According to DFT (PBE), Hg₂SSe (P3m1) has an E_form of -0.19 eV/atom. At the DFT (PBEsol) level, titanium trialuminide (Pm3̄m) (in the HfAl₃ lattice) shows a polycrystalline Poisson's ratio ν (Hill average) of 0.218, a polycrystalline longitudinal elastic wave velocity vl of 6.916 km/s, an aggregate shear-wave velocity VS of 4.154 km/s and a θD from elastic constants of 534.6 K. Experiment gives unstrained TiAl3 (I4/mmm) a Poisson's ratio of 0.196 (ultrasonic pulse echo) and a Debye temperature of 681 K (single crystal, 295 K, from elastic constants, ultrasonic velocities).